Simulation summary

indium antimonide (InSb) was studied in LAK, where its computed band gap equals 0.27 eV. When InSb (F-43m) is measured, the band gap is 0.18 eV (zincblende, 298 K). Within PBE, a freestanding sheet of tin lead selenide (SnPbSe₂) (remark: doubtful: it includes the strain energy of another functional's geometry) is found to have an energy of mixing from SnSe and PbSe as such sheets of 0.975 meV/atom. The (100) surface of PdNiGe (Pmn21) (5.8 Å film) was studied in r2SCAN (remark: doubtful: it includes the strain energy of another functional's geometry), where its surface energy equals 1.43 J/m². W incorporated on the Ti sublattice in ordered Hf₀.₅Ti₀.₅C (#123) (1/8 substitution) was studied in MACE-MPA-0 (machine-learned potential), where its substitution energy equals 1.29 eV. In incorporated on the Co sublattice (6-fold site) in cobalt oxide (Co₃O₄) (#141) (1/12 substitution) was studied in PBEsol, where its largest spin moment on one atom equals 2.328 μB. A neutral O-site vacancy (4-fold site) in ordered Al₁.₅In₀.₅O₃ (#146) (simulation box of 40 atoms) was studied in RPBE, where its computed widest gap near the Fermi level equals 2.831 eV and its computed gap between filled and empty levels equals 2.831 eV. a ZrNb₃C₂N₂(112̄0) slab (#156) (4.6 Å thin film) was studied in r2SCAN (remark: doubtful: it includes the strain energy of another functional's geometry), where its surface energy equals 3.01 J/m². Within PBEsol, a (101̄0) slab of aluminum nitride (AlN) (8.1 Å thin film) (remark: doubtful: it includes the strain energy of another functional's geometry) is found to have a surface energy of 2.27 J/m². Sn incorporated on the Pt sublattice (next to 6 Se) in Pt₃S₂Se₄ (#164) (1/12 substitution) was studied in rev-vdW-DF2, where its density of states within about 0.4 eV of the Fermi level equals 0.201 states/eV per atom. Within PET-OMat-S (machine-learned potential), tantalum tungsten molybdenum phosphide (TaWMo₃P₅) (#156) is found to have a formation energy of -0.66 eV per atom. Within PBE, a CsO₃Cl(100) slab (#31) (6.6 Å thin film) is found to have an electron affinity of 1.13 eV. Within PBE, Si₃C (#156) is found to have a lattice constant a of 3.409 Å and a lattice constant c of 5.905 Å. P substituting for Se (site 3 of 3) in NbWSe3Te (P3m1) (1 in 12) was studied in PBE+D3(BJ) (remark: doubtful: the average over energy may be far from the value at the Fermi level itself, and can even change the other way), where its density of states within about 0.4 eV of the Fermi level equals 0.551 states/eV per atom. A neutral Hf interstitial in hafnium titanium nickel silicide (Hf₂TiNiSi₈) (#6) (24-site supercell, all Δμ = 0 relative to the elemental phases) was studied in PBE (remark: doubtful: it includes the strain energy of another functional's geometry), where its formation energy equals 3.07 eV. Within revPBE, yttrium scandium gallium oxide (YScGa₂O₆) (#146) is found to have a volume of 11.9 Å³ per atom. Within PBE, titanium oxide (TiO₂) (#154) is found to have a computed band gap of 3.33 eV. Measurements on TiO2 (phase not stated) find a band gap of 3.0 eV (bulk). a hexagonal close-packed Os(0001) slab (13.0 Å thin film) was studied in r2SCAN, where its density of states within about 0.2 eV of the Fermi level equals 0.646 states/eV per atom. Ni was studied in PBEsol, where its volume equals 10.4 Å³ per atom. Measurements on Ni (Fm-3m) find a volume of 10.94 Å³/atom (diffraction). Bi substituting for Hf in monoclinic HfO2 (P21/c) (1 in 8) was studied in RPBE, where its net spin moment of the cell equals 0.995 μB and its largest spin moment on one atom equals 0.168 μB. Within rev-vdW-DF2, a freestanding sheet of CdSiSeTe₂ (#160) (thickness 1 layer) (remark: doubtful) is found to have a work function of 4.85 eV. A neutral Sb-site vacancy (5-fold site) in silver tantalum antimonide (AgTa₂Sb₃) (#115) (24-site supercell, all Δμ = 0 relative to the elemental phases) was studied in r2SCAN, where its formation energy equals 3.51 eV. CsLiCrO4 (F-43m) was studied in PBE0, where its computed smallest direct gap equals 5.110 eV. Within PBE+D3(BJ), ordered InSe₀.₅S₀.₅ (#156) is found to have a computed smallest direct gap of 0.482 eV. Within PET-OMAD-S (machine-learned potential), a (0001) slab of potassium molybdenum sulfide (KMo₃S₃) (#176) (10.9 Å thin film) is found to have a surface energy of 0.97 J/m². A neutral W-site vacancy (next to 5 S and 1 Se) in a sheet of W₂MoS₅Se (simulation box of 27 atoms) was studied in revPBE (remark: doubtful), where its electron affinity equals 5.31 eV. A freestanding sheet of indium gallium aluminum telluride (InGa₂Al₃Te₆) was studied in PBE, where its computed widest gap near the Fermi level equals 1.740 eV and its computed gap between filled and empty levels equals 1.740 eV. Within PW91, cubic RbZnF₃ is found to have a computed band gap of 3.71 eV. Within LDA, zirconium molybdenum tungsten nitride (ZrMoWN₃) (#36) (remark: doubtful: it includes the strain energy of another functional's geometry) is found to have a formation energy of -1.10 eV per atom. Within PBE, rubidium nickel iron arsenide (RbNiFeAs₂) (#119) is found to have a volume of 21.1 Å³ per atom. ordered Sc₀.₅Al₀.₅N (#156) was studied in PBE, where its formation energy equals -1.43 eV per atom. Within PBEsol, a freestanding sheet of GeSe is found to have an electron affinity of 3.81 eV. an ordered In₀.₅Al₀.₅P(100) slab (#115) (10.0 Å thin film) was studied in r2SCAN, where its computed band gap equals 1.24 eV. Measurements on In0.5Al0.5P (alloy, F-43m) find a smallest direct gap of 2.61 eV (film, 6e+17 carriers per cm³, p-type cladding layer in laser structure, photoreflectance).